Calculations on Al3HS4 (C2) with HSE06 yield a computed electronic band gap of 3.25 eV.
Calculations on Ti6RhGa (F4132) with r²SCAN yield a crystallographic density Dx of 6.01 g cm⁻³, a ΔE vs. competing phases of 5 meV atom⁻¹, a cohesive energy of 4.97 eV/atom and a Fermi-level density of states of 0.93 per eV per atom.
With HSE06, we obtain for Zn4PSeSCl (I-4) a computed electronic band gap of 2.67 eV.
With r²SCAN, we obtain for HgZn2Ge3I12 (P1) a computed direct band gap of 1.67 eV.
With r²SCAN, we obtain for Bi8Cu7RuO8Se8 (P-4m2) (remark: the magnetic order is undecided) a largest atom-resolved magnetic moment of 1.87 μB and a μ0M of 0.06 T.
With r2SCAN+rVV10, we obtain for Ca3GeSe2S2 (Cm) a shear modulus μ of 32 GPa and an elastic modulus (E) of 80 GPa.
With HSE06, we obtain for zinc silicate phase III a computed direct band gap of 4.71 eV. Measurements on Zn2SiO4 (willemite, R-3) find a band gap of 5.4 eV.
Calculations on Ta5N6(11-22) (P63/mcm) with r²SCAN yield a work function of 4.11 eV.
With r2SCAN+rVV10, we obtain for TcIn15Al16Sb31Te (Cm) a cell volume per atom of 31.5 Å³ per atom.
Calculations on LiCu2AsS4 (I-4) with HSEsol yield a computed direct band gap of 1.91 eV, a computed band gap including spin-orbit coupling of 1.66 eV, a crystallographic density Dx of 3.85 g cm⁻³ and a ΔE vs. competing phases of 18 meV atom⁻¹.
With r²SCAN, we obtain for YPd5Te (P4/mmm) a ΔEf of -0.64 eV/atom.
With r2SCAN+U, we obtain for GeMoO4 (P2/c) a cell volume per atom of 10.3 Å³ per atom.
Calculations on Zr4N5 (C2/m) with r²SCAN yield a ΔEf of -1.84 eV/atom.
With r2SCAN+U+rVV10, we obtain for vanadium(II) fluoride (P-3m1) a net spin moment of 0.00 μ_B/atom.
Calculations on Zr5N6 (R-3m) with r²SCAN yield a cell volume per atom of 13.4 Å³ per atom.
With HSE06, we obtain for ThNbN3 (Pnma) a net spin moment of 0.00 μ_B/atom.
Calculations on Ti4Fe5Sb4 (P-43m) with r²SCAN (remark: the magnetic order is undecided) yield a largest atom-resolved magnetic moment of 2.65 μB, a μ0M of 0.28 T, a spin polarization ratio at the Fermi energy (absolute value) of 49 % and an energy of the lowest non-ferromagnetic order relative to the ferromagnetic state of -1 meV per magnetic atom.
With r2SCAN+rVV10, against HSE06's band edges, we obtain for the point defect H_i in K3SiPo3 (C2/c) a donor ionisation energy (EC − ED) of 0.79 eV, an acceptor ionisation energy (EA − EV) of 1.11 eV and a depth of the defect's deepest level from the nearer band edge of 0.79 eV.
With G0W0@r2SCAN, we obtain for Mo2SeS3 (P3m1) a computed Eg (G0W0) of 1.16 eV. In the lab, Mo2SeS3 (alloy, P63/mmc) shows an optical gap of 1.79 eV (1 layer, photoluminescence).
With HSE06, we obtain for Al4SnO8 (C2/m) a computed electronic band gap of 4.37 eV.
Calculations on NaInSnTeSe6 (C2) with r2SCAN+rVV10 yield a shear modulus μ of 17 GPa and an elastic modulus (E) of 41 GPa.
With r2SCAN+U, scaled to measurement, we obtain for MgBe2F6 (C2) a Mn²⁺ emission energy (r2SCAN+U) of 2.50 eV.
Calculations on PdAg2Se(110) (Cmcm) (sites: 1) with RPA, on RPBE's structures yield an oxygen adsorption energy in the random phase approximation of 2.35 eV, an E_ads^RPA(OOH) of 3.93 eV and an E_ads(O) − E_ads(OOH) (RPA) of -1.58 eV.
With r²SCAN, we obtain for W5B2S (I4/mcm) a cell volume per atom of 12.4 Å³ per atom.